NbCo6Ge6 (space group P6/mmm) / GGA-PBEsol / ρ_calc: 8.955 g/cc / average distance from each atom to its closest neighbor: 2.426 angstrom / unit-cell parameter a: 4.961 angstrom / unit cell dimension c: 7.676 angstrom / mean distance d_avg of the 20 nearest atoms from the Nb site: 2.996 angstrom
zirconium titanium nitride (ZrTiN₂) (space group #123) / GGA-PBE / ρ_calc: 6.299 g/cc / average distance from each atom to its closest neighbor: 2.142 angstrom / unit-cell parameter a: 3.154 angstrom / unit cell dimension c: 13.29 angstrom / mean distance d_avg of the 6 nearest atoms from the Zr site: 2.255 angstrom
wurtzite manganese mononitride / GGA-PBEsol / ρ_calc: 6.023 g/cc / average distance from each atom to its closest neighbor: 1.834 angstrom / unit-cell parameter a: 2.908 angstrom / unit cell dimension c: 5.189 angstrom / smallest separation between any manganese atom and another atom: 1.834 angstrom
antiperovskite Gd₃AlC, biaxial ε_∥ = +1%, (001) plane / GGA-PBE / ρ_calc: 6.938 g/cc / average distance from each atom to its closest neighbor: 2.681 angstrom / smallest first-neighbour distance of carbon: 2.457 angstrom / maximum distance from C to its first-shell neighbors: 2.494 angstrom / strain along the (001) plane normal: -0.474 %
Ge5HfN8 (space group F-43m) / GGA-PBE / ρ_calc: 7.107 g/cc / average distance from each atom to its closest neighbor: 1.989 angstrom / unit-cell parameter a: 8.485 angstrom / mean distance d_avg of the 4 nearest atoms from the Hf site: 2.030 angstrom
SrAl2PbO6 (space group P4/mmm) / GGA-PBE / ρ_calc: 6.614 g/cc / average distance from each atom to its closest neighbor: 2.066 angstrom / unit-cell parameter a: 3.827 angstrom / unit cell dimension c: 7.623 angstrom / mean distance d_avg of the 12 nearest atoms from the Sr site: 2.722 angstrom
IrPt intermetallic (space group #221) / r²SCAN / ρ_calc: 21.26 g/cc / average distance from each atom to its closest neighbor: 2.698 angstrom / unit-cell parameter a: 3.116 angstrom / smallest separation between any platinum atom and another atom: 2.698 angstrom
spinel CdIn2O4 (space group Fd-3m), +2.4% biaxial strain in the (001) plane / GGA-PBE / ρ_calc: 6.534 g/cc / average distance from each atom to its closest neighbor: 2.206 angstrom / smallest first-neighbour distance of oxygen: 2.198 angstrom / maximum distance from O to its first-shell neighbors: 2.252 angstrom / strain along the (001) plane normal: -3.125 %; vs lab value: unstrained CdIn2O4 (spinel, Fd-3m): density 6.92 g/cm³ (powder)
cubic strontium titanium oxide (space group #221), biaxial ε_∥ = +0.5%, (001) plane / GGA-PBE / ρ_calc: 4.943 g/cc / average distance from each atom to its closest neighbor: 2.136 angstrom / smallest first-neighbour distance of strontium: 2.790 angstrom / maximum distance from Sr to its first-shell neighbors: 2.801 angstrom / strain along the (001) plane normal: -0.308 %; vs lab value: unstrained SrTiO3 (tausonite, cubic perovskite, Pm-3m): density 5.12 g/cm³
Zr3Ag3Au2 (space group Pmm2) / GGA-PBEsol / ρ_calc: 11.14 g/cc / average distance from each atom to its closest neighbor: 2.876 angstrom / unit-cell parameter a: 4.820 angstrom / unit-cell parameter b: 5.798 angstrom / unit cell dimension c: 5.286 angstrom / mean distance d_avg of the 12 nearest atoms from the Au site: 2.959 angstrom
ZrNbCN (space group R3m) / GGA-PBE / ρ_calc: 7.409 g/cc / average distance from each atom to its closest neighbor: 2.252 angstrom / unit-cell parameter a: 3.214 angstrom / unit cell dimension c: 15.80 angstrom / mean distance d_avg of the 6 nearest atoms from the Nb site: 2.249 angstrom
BaCd2P2 (space group P-3m1) / GGA-PBE / ρ_calc: 5.370 g/cc / average distance from each atom to its closest neighbor: 2.807 angstrom / unit-cell parameter a: 4.457 angstrom / unit cell dimension c: 7.622 angstrom / mean distance d_avg of the 4 nearest atoms from the P site: 2.712 angstrom; vs lab value: a = 4.402 Å (powder, Guinier X-ray diffraction)
lithium iron oxide (Li₂FeO₂) (space group #164) / GGA-PBEsol / ρ_calc: 3.962 g/cc / average distance from each atom to its closest neighbor: 1.938 angstrom / unit-cell parameter a: 3.070 angstrom / unit cell dimension c: 5.224 angstrom / mean distance d_avg of the 6 nearest atoms from the Fe site: 2.178 angstrom
In3ScO6 (space group R3) / GGA-PBE / ρ_calc: 6.221 g/cc / average distance from each atom to its closest neighbor: 2.127 angstrom / unit-cell parameter a: 5.523 angstrom / unit cell dimension c: 14.71 angstrom / mean distance d_avg of the 6 nearest atoms from the Sc site: 2.153 angstrom
Ga₂SbF (space group #166) / GGA-PBEsol / ρ_calc: 6.545 g/cc / average distance from each atom to its closest neighbor: 2.737 angstrom / unit-cell parameter a: 4.445 angstrom / unit cell dimension c: 12.46 angstrom / mean distance d_avg of the 6 nearest atoms from the F site: 2.698 angstrom
MnBiO4 (space group Cmcm) / LDA / ρ_calc: 8.115 g/cc / average distance from each atom to its closest neighbor: 1.888 angstrom / unit-cell parameter a: 3.672 angstrom / unit-cell parameter b: 13.74 angstrom / unit cell dimension c: 5.319 angstrom / mean distance d_avg of the 6 nearest atoms from the Mn site: 1.815 angstrom